Simulation summary

formula; symmetry; case; expt.; method; V/N [Å3/atom]
Cu2ZnO4; I41/a; +1% biaxial strain in the (110) plane; -; DFT-PBEsol; 10.2
MoSi2-type PdTi2; -; -; volume 16.00 Å³/atom (diffraction); optB88-vdW; 16.1
Sc4N3F3; C2, #5; -2% strain applied along the [100] axis; -; DFT-PBEsol; 12.6
ZnMgO2; R-3m, #166; -1.5% strain applied along the [0001] axis; -; PBE+U+D3(BJ)-ATM; 9.6
Al4C2Ge; R3m, #160; under 3 GPa; -; DFT-r2SCAN; 13.9
Co5Fe3; Pmm2, #25; -0.75% strain applied along the [001] axis; -; MACE-MPA-0 (machine-learned potential); 11.5
Ni2Pd3PtFe2; Amm2, #38; +2.4% strain applied along the [010] axis; -; PET-OMat-S (machine-learned potential); 13.7
MoTaHfC3; P-3m1, #164; ordered, space group P-3m1, 33% unlike pairs; -; MACE-MPA-0 (machine-learned potential); 11.3
Ti2LaNaO6; I-42m, #121; -2.25% strain applied along the [001] axis; -; DFT-PBE; 11.7
Ga2AlLi2As; P3m1, #156; under biaxial strain of +3% in the (10-10) plane; -; PET-OMat-S (machine-learned potential); 19.1
ScGe2SbTe5; P3m1, #156; -1% strain applied along the [1-100] axis; -; rev-vdW-DF2; 29.0
PbAuO2; P63/mmc, #194; -1.6% strain applied along the [0001] axis; -; PET-MAD-S 1.6 (machine-learned potential); 18.1
3C-GeC; -; -; -; GFN1-xTB (tight binding); 12.4
PbCsBrCl2; P4/mmm, #123; under biaxial strain of -1% in the (100) plane; -; MACE-MPA-0 (machine-learned potential); 39.2
Ga4AsPSb2; P-4m2; -; -; MACE-MPA-0+D3(BJ) (machine-learned potential); 24.8
Sn2Pd2TiZr; P-4m2, #115; -; -; DFT-r2SCAN; 20.6
Ti2PbCaO6; Pmm2, #25; -; -; DFT-PBEsol; 12.7
MnBi2Te4; R-3m; -; volume 31.69 Å³/atom (diffraction); DFT (LDA); 30.2
Ba2TiSnO6; P4/mmm; +4.5% uniaxial strain along [110]; -; DFT-r2SCAN; 13.8
ReSTe; F-43m; -; volume 21.19 Å³/atom (diffraction); DFT-PBE; 22.2
Mo2HfSi6; C222, #21; -; -; PET-OMAD-S (machine-learned potential); 14.0
NaV3O8; P21/m; -; volume 14.65 Å³/atom (diffraction); PBE+U; 13.3
MgHg2STe2; Imm2, #44; +1% strain applied along the [100] axis; -; DFT-PBEsol; 30.5
AlTa4SiC2; Pm, #6; under 20 GPa; -; DFT-PBEsol; 12.7
PbSiP2; P3m1; -; -; PBE+D3; 26.2
Cd2ZnS3; I-4m2; -; -; DFT-PBEsol; 22.8
Co3RuSi8; Cmmm; at 4 GPa; -; GFN1-xTB (tight binding); 14.0
SnCdO2; P4mm, #99; -; -; PBE+D3(BJ); 17.0
FeNbN2; P-4m2, #115; -; -; PET-OMat-S (machine-learned potential); 11.7
HfO2; P42/nmc; -; HfO2 (P21/c): volume 11.53 Å³/atom (diffraction); DFT-PBE; 11.3
Ga7AlP8; P-4m2; -; -; DFT-PBEsol; 20.2
CrWO6; P4/mmm, #123; -; -; DFT-PBE; 13.1